Simulation summary

Q: What does PBEsol+U give for CuGaO2 (P3m1) (at 4 GPa)?
A: The cell volume per atom is 11.4 Å^3/atom.
Experiment gives CuGaO2 (R-3m) at ambient pressure a volume of 11.32 Å³/atom (diffraction).

Q: What does DFT (r2SCAN) give for Li$_{2}$TaNbO$_{6}$ (R3) ((0001) in-plane biaxial strain of +2.4%)?
A: The cell volume per atom is 10.9 Å^3/atom.

Q: What does DFT (PBEsol) give for HfWTi$_{2}$O$_{8}$ (C222) ((001) in-plane biaxial strain of +3%)?
A: The cell volume per atom is 12.6 Å^3/atom.

Task: estimate the DFT (LDA) result for Co3S4 (Fd-3m).
Answer: cell volume per atom 13.4 Å^3/atom
When it is measured, the volume is 14.91 Å³/atom (diffraction).

Q: What does PET-OMat-S+D3(BJ) (machine-learned potential) give for cubic barium titanate?
A: The cell volume per atom is 12.9 Å^3/atom.
When BaTiO3 (Pm-3m) is measured, the volume is 12.86 Å³/atom (diffraction).

Q: What does DFT (LDA) give for In (indium) (I4$_{1}$/amd)?
A: The cell volume per atom is 25.1 Å^3/atom.
In the lab, In (I4/mmm) shows a volume of 26.14 Å³/atom (diffraction).

Task: estimate the DFT (PBEsol) result for CdZnSnO4 (Pmma) (+3% uniaxial strain along [001]).
Answer: cell volume per atom 13.0 Å^3/atom

Task: estimate the EAM (force field) result for Ti3Pt2CuAl6 (Imm2) (+2% biaxial strain in the (010) plane).
Answer: cell volume per atom 16.1 Å^3/atom

Q: What does PET-OMAD-S (machine-learned potential) give for GeSn$_{2}$ (P-3m1) (under 3 GPa)?
A: The cell volume per atom is 28.9 Å^3/atom.

Q: What does AM05 give for MnS$_{2}$ (manganese disulfide) (Pnnm) (+1.5% axial strain in the [100] direction)?
A: The cell volume per atom is 13.5 Å^3/atom.
As measured, unstrained MnS2 (Pa-3) has a volume of 18.76 Å³/atom (diffraction).

Q: What does SevenNet-0 (machine-learned potential) give for CdSnSSe (P4/mmm) (at 2 GPa)?
A: The cell volume per atom is 23.5 Å^3/atom.

Task: estimate the DFT (PBE) result for CsPbBrCl$_{2}$ perovskite (P4/mmm).
Answer: cell volume per atom 39.5 Å^3/atom

Task: estimate the DFT (LDA) result for Zn5Sn (R32) (at 15 GPa).
Answer: cell volume per atom 14.0 Å^3/atom

Q: What does DFT (PBE) give for MgHgF$_{4}$ (Cmmm)?
A: The cell volume per atom is 14.4 Å^3/atom.

Q: What does PET-OMat-S (machine-learned potential) give for PtPb (P6$_{3}$/mmc)?
A: The cell volume per atom is 23.2 Å^3/atom.
In the lab, it shows a volume of 21.49 Å³/atom (diffraction).

Q: What does PBE+D3(BJ) give for InGaPAs (Pmm2) ((100) in-plane biaxial strain of +0.5%)?
A: The cell volume per atom is 24.7 Å^3/atom.

Task: estimate the DFT (PBE) result for TiIrO$_{4}$ (P2$_{1}$/c) (-0.5% axial strain in the [001] direction).
Answer: cell volume per atom 10.8 Å^3/atom

Q: What does PET-OMAD-S (machine-learned potential) give for Y3ScO6 (R3) (-0.5% biaxial strain in the (10-10) plane)?
A: The cell volume per atom is 13.4 Å^3/atom.

Q: What does DFT (PBEsol) give for NaGe$_{5}$ (P-42$_{1}$m) (-2% axial strain in the [110] direction)?
A: The cell volume per atom is 20.2 Å^3/atom.

Q: What does PET-OMat-S (machine-learned potential) give for Si$_{3}$CGe$_{2}$ (P3m1)?
A: The cell volume per atom is 17.7 Å^3/atom.

Task: estimate the DFT (PBEsol) result for MnSe (manganese selenide) (P6$_{3}$/mmc) ((10-10) in-plane biaxial strain of +1.5%).
Answer: cell volume per atom 18.0 Å^3/atom
As measured, unstrained MnSe (P63mc) has a volume of 24.70 Å³/atom (diffraction).

Q: What does DFT (PBE) give for Y$_{4}$Sc$_{2}$InBN$_{8}$ (Pm)?
A: The cell volume per atom is 14.2 Å^3/atom.

Task: estimate the DFT (PBE) result for MgS (magnesium sulfide) (P6$_{3}$mc) (-1% axial strain in the [1-100] direction).
Answer: cell volume per atom 23.0 Å^3/atom
Experiment gives unstrained MgS (Fm-3m) a volume of 17.61 Å³/atom (diffraction).

Task: estimate the PET-OMat-S+D3(BJ) (machine-learned potential) result for AsSbSTe$_{2}$ (R3m).
Answer: cell volume per atom 26.7 Å^3/atom